Simulation summary

formula  symmetry  system  experimental value  theory  remark  atomic volume [Å³/atom]
Mo$_{2}$Se$_{3}$Te$_{5}$Ti$_{2}$  No. 8  at 8 GPa  -  r2SCAN+rVV10  -  21.4
Cu$_{2}$LaO$_{4}$Y  No. 164  -  -  WC  -  16.6
GaSe$_{4}$V  No. 1  -  -  PET-OMat-S (machine-learned potential)  -  21.6
Mn$_{3}$Ni$_{2}$Pt  No. 65  -  -  GGA-PBEsol  not the ground state  12.8
wurtzite MgTe  -  -  volume 32.42 Å³/atom (diffraction)  PET-OMat-S+D3(BJ) (machine-learned potential)  -  33.0
MoO$_{12}$W$_{3}$  No. 47  -1.6% biaxial strain in the (010) plane  -  vdW-DF  -  14.0
AgPt$_{4}$Sb$_{3}$Sr$_{2}$  No. 115  -  -  r2SCAN meta-GGA  -  22.8
Ni2AuAgPb4  P2/m  -  -  HSE06 hybrid DFT  -  21.6